BeSiSb₂ (space group I-42d, #122) / PBEsol / formation energy per atom 0.10 eV/atom
Hf₂CuAs₄ (hafnium copper arsenide) (space group P-4m2, #115) / MACE-MPA-0 (machine-learned potential) / formation energy per atom -0.61 eV/atom
CdSiAsP (space group I2₁2₁2₁, #24) / r2SCAN / formation energy per atom -0.24 eV/atom
La-Zn-Al compound LaZn₃Al (space group I4mm, #107) / PBEsol / formation energy per atom -0.37 eV/atom
CsRbV₂N₄ (cesium rubidium vanadium nitride) (space group F-43m, #216) / PET-OMAD-S (machine-learned potential) / formation energy per atom -0.91 eV/atom
CaAgZnSi₂ (calcium silver zinc silicide) (space group I-4m2, #119) / mBEEF / formation energy per atom -0.28 eV/atom
Au-Al compound Au₂Al (space group P6₃/mmc, #194) / MS-B86bl / formation energy per atom -0.30 eV/atom; vs observed: Au2Al (phase not stated): formation enthalpy = -25 kcal/mol, or -0.361 eV/atom (298 K)
SrAu4P2 (space group R-3m) / rVV10 / formation energy per atom -0.26 eV/atom
Sr-Cd-Ag compound SrCdAg₅ (space group I-4m2, #119) / LDA (remark: doubtful: it includes the strain energy of another functional's geometry) / formation energy per atom -0.15 eV/atom
Zn₂Hg₂STe₃ (space group Pm, #6) / OFR2 (remark: doubtful: it includes the strain energy of another functional's geometry) / formation energy per atom -0.30 eV/atom
MgCd₂Zn₃S₆ (magnesium cadmium zinc sulfide) (space group P3m1, #156) / PBEsol / formation energy per atom -0.84 eV/atom
Rb₂SnCd₂Te₄ (rubidium tin cadmium telluride) (space group C2/m, #12) / r2SCAN+SOC / formation energy per atom -0.76 eV/atom
CuSiAsSe (space group R3m) / r2SCAN / formation energy per atom -0.23 eV/atom
Mo₂SnP (molybdenum tin phosphide) (space group Pmn2₁, #31) / PBEsol / formation energy per atom -0.23 eV/atom
Ra₂MgF₆ (radium magnesium fluoride) (space group I4/mmm, #139) / PET-MAD-S 1.6 (machine-learned potential) / formation energy per atom -4.06 eV/atom
Cu-Ni-Sn compound Cu₂NiSn (space group P4/mmm, #123) / MS-B86bl / formation energy per atom -0.07 eV/atom; vs observed: Cu2NiSn (alloy, Fm-3m): formation enthalpy = -56.39 kJ/mol (298 K, tin solution drop calorimetry)
Y2RuFeZn (space group Imm2) / r2SCAN+rVV10 / formation energy per atom -0.21 eV/atom
K6Hg3O (space group C2/m) / SevenNet-l3i5 (machine-learned potential) / formation energy per atom -0.49 eV/atom
BaSnAs (barium tin arsenide) (space group P2₁/m, #11) / LDA (remark: doubtful: it includes the strain energy of another functional's geometry) / formation energy per atom -0.67 eV/atom
AgCuMg₂Cs₂Se₄ (space group C2/m, #12) / HSE06 / formation energy per atom -1.11 eV/atom
TaZrC₂ (tantalum zirconium carbide) (space group P-6, #174) / SOGGA / formation energy per atom 0.01 eV/atom
In₄AlSb₅ (indium aluminum antimonide) (space group R3m, #160) / PET-OMat-S (machine-learned potential) / formation energy per atom -0.11 eV/atom
Ag-Au compound AgAu (space group P4/nmm, #129) / LAK / formation energy per atom -0.05 eV/atom; vs observed: Ag0.5Au0.5 (alloy, Fm-3m): formation enthalpy = -0.95 kcal/mol, or -0.0412 eV/atom (solid solution)
Ca2RhCuN (space group P4/mmm) / PET-OMat-S (machine-learned potential) / formation energy per atom -0.48 eV/atom
Rh-Mg-In compound Rh₃Mg₂In (space group P4/mmm, #123) / MS-PBEl (remark: doubtful: it includes the strain energy of another functional's geometry) / formation energy per atom -0.47 eV/atom
Mo-Rh-Pt compound Mo₄RhPt₃ (space group Amm2, #38) / r2SCAN+SOC / formation energy per atom -0.32 eV/atom
In₂PbI₄ (indium lead iodide) (space group C2/m, #12) / LDA (remark: doubtful: it includes the strain energy of another functional's geometry) / formation energy per atom -0.72 eV/atom
Sr2AlNbO6 (space group P4/mmm) / SCAN+rVV10 / formation energy per atom -3.37 eV/atom
NbTa₂AsSb₂ (space group Amm2, #38) / PET-OMAD-S (machine-learned potential) / formation energy per atom -0.26 eV/atom
Sn₃Ir₃Ru₃InMg₂ (space group Imm2, #44) / rMS-RPBEl (remark: doubtful: it includes the strain energy of another functional's geometry) / formation energy per atom -0.23 eV/atom
Mg-Zr-Hg compound Mg₂Zr₂Hg (space group I4/mmm, #139) / rev-vdW-DF2 / formation energy per atom -0.08 eV/atom
Ti₂Zr₂Se₇S (space group Cm, #8) / rVV10 / formation energy per atom -1.23 eV/atom